Computed values

Experiment gives O3SrTi (Pm-3m) a volume of 11.85 Å³/atom (diffraction). When O$_3$SrTi in R3c is calculated with MACE-MPA-0 (machine-learned potential), the volume per atom is 12.4 Å³ per atom. We ran WC on CoPdPt$_2$ in P4/mmm (+−+− spin arrangement) and found that its largest local magnetic moment (spin contribution) is 1.811 μB. We ran PBEsol on Au$_6$Mn$_5$ in Immm (at 16 GPa) and found that its magnetization M is 0.36 Bohr magnetons per atom. We ran MACE-MPA-0 (machine-learned potential) on CoPdPtTe$_6$ in P312 and found that its volume per atom is 25.1 Å³ per atom. We ran PBEsol on Ge$_2$Hf$_2$Ti in P4/mbm and found that its E$_{form}$ is -0.76 eV per atom. We ran HSE06 on Ga$_5$Ir$_2$ in C2/c and found that its volume per atom is 16.2 Å³ per atom. In the lab, BrTl (Pm-3m) shows an electron mass of 0.5 m_e (cubic, polaron). When cubic BrTl in Pm-3m is calculated with HSE06, the m$_e$* is 0.22 mₑ. We ran PBEsol on CsBrF6 in R-3m (+3% uniaxial strain along [0001]) and found that its E$_{strained}$ − E$_{unstrained}$ is 0.644 meV atom⁻¹ and its uniaxial stress σ (positive in tension) is 0.371 GPa. When MoRuIrO6 in P3m1 is calculated with PBEsol, the magnetization M is 0.21 Bohr magnetons per atom. We ran HISS on AsC$_2$Mn$_4$Ni in P-6m2 (+0.8% (11-20) biaxial strain) and found that its calculated E$_g$ is 0.00 eV. When FeP$_2$Ru in P2$_1$/m ((001) biaxial strain, ε$_∥$ = +1%, ε$_⊥$ = 0) is calculated with r2SCAN, the calculated E$_g$ is 0.00 eV. When Nb$_2$S$_2$Se$_8$Sn$_3$ in P3m1 is calculated with HSE06, the calculated E$_g$ is 0.00 eV. We ran MACE-MPA-0 (machine-learned potential) on CuNi$_4$Ta$_3$ in Pmmm (remark: without LO-TO splitting) and found that its highest phonon wavenumber at q = 0 (without LO–TO splitting) is 208 cm-1. When Al$_4$As$_5$Ga in I-4m2 ([110] axis strained uniaxially by +1%) is calculated with HSE06, the volume per atom is 22.9 Å³ per atom. We ran BEEF-vdW on AlInNi$_2$ in Pmma (sheared by +3.6% between the [010] and [100] axes) and found that its calculated E$_g$ is 0.00 eV. We ran PBEsol on Ag$_6$AuPtSc$_4$ in I4mm and found that its volume per atom is 17.8 Å³ per atom. When unstrained CoPt3 (Pm-3m) is measured, the volume is 14.06 Å³/atom (diffraction). We ran PET-OMat-S (machine-learned potential) on L12 CoPt$_3$ ([001] axis strained uniaxially by +1%) and found that its volume per atom is 14.7 Å³ per atom. When RuS$_2$ in P4$_2$/mnm is calculated with r2SCAN, the mean density of states in a window of roughly ±0.2 eV centred on E$_F$ is 0.361 states/eV per atom. We ran r2SCAN on HfPd7 in Fm-3m (at 6 GPa) and found that its calculated E$_g$ is 0.00 eV. When BrCl$_6$CsCuK in P4/nmm is calculated with HSE06, the configurational energy (I-4m2 ordering taken as zero) is -2.780 meV atom⁻¹. When CN$_3$NbTi$_3$ in Amm2 is calculated with PET-OMat-S (machine-learned potential), the VRH shear modulus G is 158.6 GPa, the isotropic Young's modulus in the Voigt–Reuss–Hill (VRH) scheme is 396.5 GPa, the VRH Poisson's ratio is 0.250, the polycrystalline longitudinal elastic wave velocity v$_l$ is 8.941 km s⁻¹, the transverse sound velocity v$_t$ of the polycrystalline aggregate is 5.163 km s⁻¹ and the Debye temperature Θ$_D$ from the average sound velocity is 788.6 K. When Al$_2$HfN$_4$Zn in I-42m is calculated with PBEsol, the bulk elastic modulus is 180 GPa. When AlNb4Mo5 in P4/mmm is calculated with PET-OMat-S (machine-learned potential), the E$_{form}$ is -0.07 eV per atom. We ran PBEsol on C$_2$GeSiSn$_4$ in Pm and found that its volume per atom is 22.1 Å³ per atom.